Simulation summary

We ran r2SCAN+rVV10 on Ta32Se5S8 (C2/m) and found that its ⟨γ⟩_Wulff is 0.77 J m⁻², its fractional area of the dominant set of symmetry-equivalent faces on the Wulff polyhedron is 75 %, its equilibrium morphology flatness is 5.23, its elongation ratio of the Wulff shape is 1.11, its sphericity Ψ of the equilibrium particle shape is 0.57 and its formation energy of a 5 nm nanoparticle is -0.366 eV per atom.
We ran r²SCAN on ThNi$_{7}$ (P$\bar{3}$m1, trigonal) and found that its maximum local magnetic moment is 0.59 Bohr magnetons, its spontaneous magnetization is 0.29 T, its magnitude of the spin polarisation of the Fermi-level density of states is 62 % and its energy by which FM order is favored over the best competing order is 6 meV per magnetic atom.
When RbTaNb2O8 (P2/c, #13) is calculated with DD-RSH-CAM, the calculated electronic band gap from the dielectric-dependent range-separated hybrid DD-RSH-CAM is 6.45 eV.
When InPS$_{4}$ (I$\bar{4}$, tetragonal) is calculated with HSE06, the calculated smallest direct band-gap energy E$_{g}$,dir is 3.60 eV and the calculated energy gap including spin-orbit interaction is 3.46 eV. In the lab, it shows a band gap of 3.44 eV.
When stannite-type Cu$_{2}$HgSnSe$_{4}$ is calculated with r²SCAN, the minimum site-exchange energy of two unlike atoms is 0.19 eV.
When the (20$\bar{2}$1) facet of Pt$_{2}$B (P6$_{3}$/mmc, hexagonal) is calculated with r²SCAN, the surface energy σ is 1.26 J m⁻².
When the (01$\bar{1}$2) facet of Fe$_{6}$Ga (R$\bar{3}$m, rhombohedral) is calculated with r²SCAN, the surface energy σ is 2.36 J m⁻².
We ran r²SCAN on Pt2In2O7 (Fd-3m) and found that its density is 9.73 g/cm³, its decomposition energy (negative if stable) is -113 meV per atom and its cohesive energy of the solid is 4.55 eV per atom.
When a copper dopant on a gallium site (Cu$_\text{Ga}$) in ZnGaAlGeN$_{4}$ (P2$_{1}$, monoclinic) is calculated with the study of a defect (r2SCAN, against HSE06's band edges), the defect formation energy (DFE) with E$_{F}$ at the center of the band gap, under defect-favoring growth conditions is 3.76 eV.
When Sc$_{4}$O$_{3}$N$_{2}$ (Cmcm, orthorhombic) is calculated with r²SCAN, the density is 4.19 g/cm³, the decomposition energy (negative if stable) is 97 meV per atom and the cohesive energy of the solid is 6.81 eV per atom.
We ran the study of doping limits (r2SCAN+rVV10, against HSE06's band edges) on CsDyZnSe3 (Cmcm, #63) and found that its lowest Fermi level attainable by p-type doping, referenced to the VBM is -0.33 eV and its n-type doping limit below the CBM is 0.59 eV.
When Ce$_{3}$SiN$_{4}$ (I4/mcm, tetragonal) is calculated with r²SCAN (remark: the magnetic order is undecided), the maximum local magnetic moment is 0.91 Bohr magnetons, the spontaneous magnetization is 0.22 T, the magnitude of the spin polarisation of the Fermi-level density of states is 80 % and the energy by which FM order is favored over the best competing order is 0.0 meV per magnetic atom.
When the (20$\bar{2}$1) facet of YPt$_{2}$B (P6$_{2}$22, hexagonal) is calculated with r²SCAN, the surface energy σ is 1.82 J m⁻².
When hydrogen at an interstitial site (H$_\text{i}$) in HgCd$_{4}$Te$_{5}$ (R3m, rhombohedral) is calculated with a hydrogen-like model (on r2SCAN+rVV10's band mass) (remark: a hydrogen-like estimate), the depth of the deepest CTL from the closest band edge is 0.01 eV and the donor energy level below the bottom of the conduction band is 0.01 eV.
When interstitial Cu in GaAl3N4 (P63mc) is calculated with the study of a defect (r2SCAN, against HSE06's band edges, with one trapped carrier's self-interaction removed), the defect formation energy (DFE) with E$_{F}$ at the center of the band gap, under defect-favoring growth conditions is 4.75 eV and the mid-gap formation enthalpy ΔH$_{f}$ of the Cu interstitial (Δμ_Cu = 0 relative to the element) is 4.70 eV.
When barium dititanate (BaTi$_{2}$O$_{5}$) (C2, monoclinic) is calculated with r²SCAN, the modulus of rigidity (G) is 70 GPa and the tensile modulus is 180 GPa.
We ran r2SCAN+rVV10 on the (0001) facet of CdI2-type platinum dioxide and found that its ionisation energy is 7.22 eV.
We ran r²SCAN on Nb$_{2}$S$_{3}$ (Pc, monoclinic) and found that its calculated bandgap is 0.00 eV.
We ran r2SCAN+U on CuMg$_{8}$Ni$_{15}$O$_{24}$ (Cm, monoclinic) (remark: the magnetic order is undecided) and found that its maximum local magnetic moment is 1.67 Bohr magnetons and its spontaneous magnetization is 0.03 T.
We ran r²SCAN on the (10$\bar{1}$7) facet of ScTi$_{2}$GeN$_{2}$ (R$\bar{3}$m, rhombohedral) and found that its surface energy σ is 1.60 J m⁻².
We ran r2SCAN+rVV10 on Hg$_{5}$Cd$_{12}$SnSe$_{6}$S$_{12}$ (Cm, monoclinic) and found that its volume is 26.4 Å³ per atom.
When YCu$_{7}$O$_{12}$ (Im$\bar{3}$, cubic) is calculated with r²SCAN, the volume is 9.4 Å³ per atom.
When Ni3GeV4O16 (P2/m) is calculated with r2SCAN+U, the volume is 11.3 Å³ per atom.
We ran r²SCAN on Be$_{4}$PaN$_{4}$ (P4/nbm, tetragonal) (remark: the magnetic order is undecided) and found that its magnetic moment per atom is 0.11 μ_B/atom.